* 1T-hafnium diselenide (No. 164), +1.5% uniaxial strain along [1-100]: HSE06+D3 average volume per atom 25.8 Å³/atom
* CH4 (I-43m): vdW-DF CBM effective mass 0.67 m₀
* Mg₄CdBeS₆ (No. 10): SCAN mh* (harmonic average over directions) 0.689 m₀
* Co₅Ni (No. 65): DFT-LDA (remark: doubtful: it includes the strain energy of another functional's geometry) formation energy from the elements 0.06 eV atom⁻¹
* In₂TaNbO₈ (No. 3), +2.4% biaxial strain in the (010) plane: GGA-PBEsol average volume per atom 12.4 Å³/atom
* Cd₂GeSe₄ (No. 40): r²SCAN relative energy E_rel (reference: I4̄ ordering) 106.7 meV atom⁻¹
* Mn₃CoIn₄ (No. 123): MACE-MPA-0 (machine-learned potential) bulk modulus 77 GPa
* Hf4Ti2SiGe3 (Amm2), +2.4% uniaxial strain along [100]: MACE-MPA-0 (machine-learned potential) ΔE vs. the undeformed cell 4.572 meV atom⁻¹, longitudinal stress in uniaxial tension (+) or compression (−) 3.437 GPa
* Be3Hg3SeTe5 (P3m1): r²SCAN C44 16.86 GPa, VRH Poisson's ratio 0.314, aggregate compressional wave velocity VP 3.380 km/s, shear sound speed (polycrystalline) 1.761 km/s, elastic-constant Debye temperature TD 193.6 K
* CoSn (Pm-3m), on the lattice of CoAl: HSE (remark: doubtful) spin polarisation near the Fermi level -76.99 %, largest on-site spin moment 0.900 μB
* CaLaRu₄Ge₄ (No. 123): WC (remark: doubtful: it includes the strain energy of another functional's geometry) formation energy from the elements -0.60 eV atom⁻¹
* Cr2Co3Cu (P4/mmm): r²SCAN (remark: doubtful) average volume per atom 10.9 Å³/atom
* CrFe₃Te₄ (No. 215): DFT-LDA (remark: doubtful) density of electronic states g(E) within roughly 0.2 eV on either side of the Fermi level 1.554 states/eV per atom, spin polarisation near the Fermi level -47.71 %, largest on-site spin moment 2.436 μB
* CrCo2 (Cmcm), -1% biaxial strain in the (001) plane: r²SCAN computed band gap Eg 0.00 eV
* GeTiO3 (Pm-3m): MACE-MPA-0 (machine-learned potential) frequency of the lowest Γ-point optical mode (negative values denote imaginary frequencies) -269.7 cm^-1
* Sr₄CaO₅ (No. 87): rigid-ion Morse (force field) frequency of the lowest Γ-point optical mode (negative values denote imaginary frequencies) 126.1 cm^-1
* HfCo2Sn (Pm-3m): DFT-LDA (remark: doubtful) net magnetization 0.04 μ_B/atom [experimental value: HfCo2Sn (Fm-3m): saturation moment per atom = 0.3875 μB]
* TiNbAs (No. 129): optB88-vdW density of electronic states g(E) within roughly 0.2 eV on either side of the Fermi level 0.650 states/eV per atom
* Lu₄P₃Bi (No. 221): TASK computed band gap Eg 0.00 eV
* Ga₅N₂P₂As (No. 44), +1% uniaxial strain along [010]: GGA-PBEsol ΔE vs. the undeformed cell 0.830 meV atom⁻¹, longitudinal stress in uniaxial tension (+) or compression (−) 1.564 GPa
* RbAgSiCl₆ (No. 149), at 2 GPa: DD-r2SCANH computed minimum direct energy gap 6.091 eV, median photon energy of the optical transitions 13.23 eV
* Nb₃B₂ (No. 127), +2.4% biaxial strain in the (001) plane: MACE-MPA-0 (machine-learned potential) average volume per atom 13.2 Å³/atom
* TiTe₃ (titanium tritelluride) (No. 11): rev-vdW-DF2 formation energy from the elements -0.51 eV atom⁻¹
* TiNi₃Si₂ (No. 187): r²SCAN density ρ 6.430 g/cm3, mean nearest-neighbour distance 2.400 Å, lattice constant a 4.109 Å, lattice constant c 4.948 Å, average of the 11 shortest interatomic distances from the Ti site 2.558 Å
* YAu₂InAl (No. 129): DFT-LDA (remark: doubtful) density of electronic states g(E) within roughly 0.2 eV on either side of the Fermi level 0.460 states/eV per atom
* ScGaAlN₃ (No. 156): GGA-PBEsol mh* (harmonic average over directions) 0.669 m₀, Voigt–Reuss–Hill shear modulus 142.6 GPa, Hill Young's modulus EH 354.9 GPa, C11 469.2 GPa, C12 131.7 GPa
* Na₄SrTe₂F₂ (No. 123), at 1 GPa: r2SCAN+D4 computed band gap Eg 0.65 eV
* UNi₂P₂ (No. 139), +1.5% uniaxial strain along [110]: GGA-PBEsol (remark: doubtful: the average over energy may be far from the value at the Fermi level itself, and can even change the other way) density of electronic states g(E) within roughly 0.2 eV on either side of the Fermi level 1.320 states/eV per atom
* InGa₃P₂Sb₂ (No. 35), +3% uniaxial strain along [100]: GGA-PBEsol average volume per atom 25.7 Å³/atom
* Mn₃SeO₈ (No. 3): SevenNet-l3i5 (machine-learned potential) (remark: not the ground state; without LO-TO splitting) highest optical phonon frequency at Γ 636 cm^-1
* YZnAl (No. 44): GGA-PBEsol average volume per atom 19.9 Å³/atom
* AuAl₈ (No. 139), -0.75% biaxial strain in the (100) plane: MACE-MPA-0 (machine-learned potential) ΔE vs. the undeformed cell 0.527 meV atom⁻¹, average in-plane stress (tensile positive) -0.663 GPa